First-principles data

Task: estimate the PBEsol result for rhombohedral ordered Ge1.5Si1.5N4 (R3) ([0001], [11-20] shear strain component = +3%).
Answer: electron band mass 0.36 m₀

Q: What does PBEsol give for CuAu-I ordered In0.5Ga0.5As (P-4m2)?
A: The C44 is 41.78 GPa, the Voigt-Reuss-Hill Poisson ratio ν_VRH is 0.277, the Vickers hardness predicted by an empirical model is 4.828 GPa, the polycrystalline longitudinal elastic wave velocity vl is 4.358 km/s, the polycrystalline transverse sound velocity is 2.419 km/s and the elastic Debye temperature θD is 272.9 K.

Task: estimate the SevenNet-l3i5 (machine-learned potential) result for LaNdO3 (P3m1) (-1.6% biaxial strain in the (0001) plane).
Answer: strain-induced change in total energy 6.170 meV atom⁻¹ and half-trace of the in-plane stress tensor (compression negative) -3.899 GPa

Task: estimate the PET-OMat-S (machine-learned potential) result for monoclinic GeSi3C3Sn (Cm).
Answer: volume 14.3 Å^3/atom

Experiment gives AlRu (Pm-3m) a shear modulus of 106 GPa (polycrystal, experimental column of Table 8), a Young's modulus of 267 GPa and a Poisson's ratio of 0.28 (polycrystal, experimental column of Table 8).
Q: What does SevenNet-l3i5 (machine-learned potential) give for B2 AlRu?
A: The arithmetic mean of the Voigt and Reuss shear moduli is 64.58 GPa, the Young's modulus (Voigt–Reuss–Hill average) is 175.6 GPa, the C11 is 329.3 GPa, the C12 is 147.6 GPa, the C44 is 51.26 GPa and the Voigt-Reuss-Hill Poisson ratio ν_VRH is 0.359.

Q: What does PBE give for orthorhombic TiWO5 (Pmn21)?
A: The volume is 13.6 Å^3/atom.

Q: What does PBEsol give for hexagonal NaHgP (P63mc) (remark: without LO-TO splitting)?
A: The highest optical phonon frequency at Γ is 230 cm-1.

Q: What does optB88-vdW give for monoclinic GaAl5 (C2/m)?
A: The electronic DOS in a window of about ±0.2 eV centered on the Fermi energy is 0.397 states/eV per atom.

Task: estimate the RPBE result for calcite CaCO3 (R-3c) (at 4 GPa).
Answer: computed energy gap 4.99 eV

In the lab, unstrained K3NaCr2O8 (P-3m1) shows a volume of 15.96 Å³/atom (diffraction).
Task: estimate the SevenNet-0 (machine-learned potential) result for K3NaCr2O8 (P-3m1) (+2% uniaxial strain along [0001]).
Answer: volume 17.0 Å^3/atom

Q: What does revPBE give for tetragonal AlPO4 (I-4) (ε_[110] = -1.2%, uniaxial)?
A: The hole effective mass (harmonic mean over directions) is 4.307 m₀.

Task: estimate the PBEsol result for tetragonal Ag3CuNi2Sn2 (P-4m2) (ε_biax = +1.6% in the (001) plane).
Answer: lattice strain perpendicular to the (001) planes -2.988 %

Q: What does PBEsol give for BaSrHf2Pd4Bi4 (R3m)?
A: The formation enthalpy is -0.64 eV/atom.

Task: estimate the PBE result for C15 HfZn2.
Answer: electronic DOS in a window of about ±0.2 eV centered on the Fermi energy 1.111 states/eV per atom

Q: What does PBE+U give for trigonal Sr5Ni2V3O14 (P-3m1)?
A: The unit cell dimension a is 5.602 Å and the unit cell dimension c is 11.88 Å.

Q: What does PET-OMat-S (machine-learned potential) give for ZnTa2O6 (P42/mnm) (-2.4% uniaxial strain along [110], other dimensions held)?
A: The strain-induced change in total energy is 7.918 meV atom⁻¹ and the uniaxial stress (tension positive) is -9.198 GPa.

As measured, unstrained Ag2S (P21/c) has a volume of 18.90 Å³/atom (diffraction).
Q: What does PET-MAD-S 1.6 (machine-learned potential) give for orthorhombic Ag2S (Cmcm) (ε_biax = -1.6% in the (001) plane)?
A: The volume is 20.2 Å^3/atom.

Task: estimate the PBEsol result for tetragonal NbAs (I41md) (ε_biax = +1% in the (001) plane).
Answer: lattice strain perpendicular to the (001) planes -0.942 %

Q: What does PBEsol give for monoclinic CrSeO4 (C2/c) (constrained to the PdSeO4 lattice)?
A: The maximum local spin moment is 3.526 μ_B.

Task: estimate the GLLB-SC result for cubic CsSnBr3 (Pm-3m) (+2% uniaxial strain along [110], other dimensions held).
Answer: electron band mass 0.20 m₀

Q: What does PBEsol give for tetragonal Mg14CuMnO16 (P4/mmm)?
A: The volume is 9.4 Å^3/atom.

Q: What does PET-OMat-S (machine-learned potential) give for monoclinic Sr2InSbN4 (C2/m) ((001) in-plane biaxial strain of +1.5%, no out-of-plane cell relaxation)?
A: The strain-induced change in total energy is 5.540 meV atom⁻¹ and the half-trace of the in-plane stress tensor (compression negative) is 3.799 GPa.

Q: What does r2SCAN give for tetragonal ScV2F11 (I4/mcm)?
A: The maximum local spin moment is 0.980 μ_B.

Task: estimate the PBE+D3(BJ) result for monoclinic CrVS4 (P2/m) ((001) in-plane biaxial strain of +2%, no out-of-plane cell relaxation).
Answer: net magnetic moment μ 0.30 μ_B/atom

Task: estimate the HSEsol result for Nb3VO8 (Cmmm).
Answer: maximum local spin moment 2.320 μ_B

Q: What does PBEsol give for monoclinic AuIn (Cm)?
A: The minimum pair distance r_min around Au sites is 2.789 Å.

Q: What does PBE give for rhombohedral TiCrO3 (R32) (ε_biax = +1% in the (0001) plane) (remark: doubtful)?
A: The electronic DOS in a window of about ±0.2 eV centered on the Fermi energy is 0.283 states/eV per atom and the spin polarization around the Fermi energy is -77.84 %.

Task: estimate the PBEsol result for tetragonal Hf2ZrNbO8 (P-4m2) ((110) in-plane biaxial strain of +1%, no out-of-plane cell relaxation).
Answer: strain-induced change in total energy 2.716 meV atom⁻¹ and half-trace of the in-plane stress tensor (compression negative) 4.483 GPa

Q: What does PBE give for trigonal Ta2Nb2CN3 (P3m1) (ε_biax = +0.5% in the (0001) plane)?
A: The lattice strain perpendicular to the (0001) planes is -0.255 %.

Q: What does PBE give for Mn3ZnN (Pm-3m) (-3% biaxial strain in the (001) plane, other dimensions held)?
A: The net magnetic moment μ is 0.70 μ_B/atom.

Task: estimate the WC result for rhombohedral HfZrCSe (R3m) (remark: doubtful: the smearing may have much effect on the result).
Answer: D(EF) 0.260 states/eV per atom

Q: What does WC give for tetragonal LiPd2Sn2 (P4/nmm) (remark: doubtful)?
A: The electronic DOS in a window of about ±0.2 eV centered on the Fermi energy is 0.389 states/eV per atom.